rock-salt YN [Fm-3m], (001) surface, 4.9 Å film by HSE06@PBE => computed E_gap 1.81 eV [measured: bulk YN (Fm-3m): band gap = 1.5 eV]
CuSeS (100) [Pca21], slab thickness = 9.0 Å by DFT (PBE) => average nearest-neighbor distance 2.279 Å, vertical distance between the film's topmost and bottommost nuclei 7.401 Å, minimum atomic pair distance r_min 2.223 Å
rock-salt yttrium arsenide by SevenNet-l3i5 (machine-learned potential) => atomic volume 24.9 Å³ per atom [measured: volume = 24.21 Å³/atom (diffraction)]
L11 CuPt (10-10) [R-3m], slab thickness = 4.7 Å by DFT (LDA) => electron work function 5.49 eV
Ga3As2P [I-4m2], germanium dopant on an arsenic site, sublattice concentration 1/10 by r2SCAN+rVV10 => computed widest DOS gap near the Fermi level E_F 1.284 eV, computed electronic gap between occupied and empty levels 0.000 eV
Mn2As [P4/nmm], (100) surface, 8.9 Å film by DFT (PBEsol) => electronic density of states near the Fermi level (within about 0.2 eV) 0.777 states/eV per atom, spin polarization near E_F -20.41 %, largest local magnetic moment (spin contribution) 2.942 Bohr magnetons
Zn2CdS2Se [P3m1], neutral sulfur vacancy (next to 1 Cd and 3 Zn), 24-atom host supercell, chemical potentials taken from the elemental phases by DFT (r2SCAN) (remark: doubtful: it includes the strain energy of another functional's geometry) => defect formation energy 3.47 eV
MoSSe [P-3m1], 2D slab, 1 layer thick by PBE+D3(BJ) => average nearest-neighbor distance 2.447 Å, thickness between the outermost atoms 3.245 Å, lattice constant a 3.215 Å
AlLiPI (11-20) [R3m], slab thickness = 6.3 Å by vdW-DF-cx (remark: doubtful: the cells may differ in a second way, such as a distortion that only some of them made, so their differences needn't come from the stated change) => electron affinity 3.48 eV
PdCoFe2 [Pmma] by MS2 => total magnetic moment per atom 2.00 μB per atom
W4Re [C2/m] by DFT (PBE) => computed E_gap 0.00 eV
La3ScGe3 [P-6m2] by DFT (PBE) => lattice constant a 4.683 Å, lattice parameter c 10.64 Å, mass density 5.585 g/cm3, average nearest-neighbor distance 2.975 Å, minimum atomic pair distance r_min 2.704 Å
Zn4BeSeTe4 [Cm], antimony dopant on a zinc site (site 4 of 4), sublattice concentration 1/12 by DFT (LDA) (remark: doubtful: the moment doesn't fit the electron count, so bands are partly filled on this k-mesh) => net magnetic moment of the simulation cell (spin only) 0.501 Bohr magnetons, largest local magnetic moment (spin contribution) 0.097 Bohr magnetons
4H-germanium (10-10), 3.5 Å film with H-terminated surfaces by DFT (PBEsol) => ionization energy 4.83 eV
Ag2Na3Cl5 [Immm] by DFT (PBE) => electron effective mass m* 0.36 m0
Ba2SeSO6 [Pm] by PBE+D3(BJ) => computed E_gap 3.76 eV
alpha-GeSe [Pnma], sheet, 1 layer by rVV10 => cleavage energy E_cl 0.49 J/m²
SnGe (0001) [R-3m], 14.3 Å film with H-terminated surfaces by DFT (LDA) (remark: doubtful: it includes the strain energy of another functional's geometry) => γ (relative to bulk and molecular H2) 0.314 J/m²
Au3AgAl12 [Im-3m] by MACE-MPA-0 (machine-learned potential) => E_f -0.09 eV atom⁻¹
IrMn3 (10-10) [P63/mmc], slab thickness = 4.5 Å by r2SCAN+rVV10 (remark: doubtful) => electron work function 5.09 eV
PdNiSi2 [Pmn21], neutral Si-on-Ni antisite, 32-atom cell, from the pure elements by MACE-MPA-0 (machine-learned potential) => defect formation energy 2.16 eV
MoWTe4 [Pmma], neutral molybdenum-on-tungsten antisite defect, supercell of 24 atoms by DFT (LDA) => computed widest DOS gap near the Fermi level E_F 0.741 eV, computed electronic gap between occupied and empty levels 0.741 eV
GaSc4YN6 [C2] by PBE0 => computed E_gap 2.28 eV
Pd2LaGe2 (100) [I4/mmm], slab thickness = 6.6 Å by DFT (PBE) => electron work function 3.91 eV
TiW2CN2 [P-6m2], Bi substituting for W, 1 in 8 by r2SCAN+rVV10 => electronic density of states near the Fermi level (within about 0.4 eV) 0.317 states/eV per atom
InGaAs2 [P3m1], neutral Ga vacancy, 36-atom cell, from the pure elements by DFT (PBE) => defect formation energy 3.01 eV
HfSeTe [P3m1], 2D slab, number of layers: 3 by vdW-DF2 (remark: doubtful) => electron work function 5.02 eV
Nb2GeSe (100) [Imm2], slab thickness = 5.2 Å by DFT (PBE) => electronic density of states near the Fermi level (within about 0.2 eV) 1.122 states/eV per atom
ZnNaAs (100) [P4/nmm], slab thickness = 6.2 Å by PET-OMAD-S+D3(BJ) (machine-learned potential) => surface formation energy 0.92 J/m²
Cr3Te4 [C2/m], (110) surface, 11.2 Å film by DFT (PBE) => electronic density of states near the Fermi level (within about 0.2 eV) 0.335 states/eV per atom, spin polarization near E_F 99.79 %, largest local magnetic moment (spin contribution) 3.924 Bohr magnetons
GeSb2S2Te2 [R3m], 2D slab, number of layers: 2 by rev-vdW-DF2 (remark: doubtful) => ionization energy 6.41 eV
CdZn3O4 [P3m1], F substituting for O (site 3 of 8), 1 in 24 by DFT (PBE) => computed electronic gap between occupied and empty levels 0.000 eV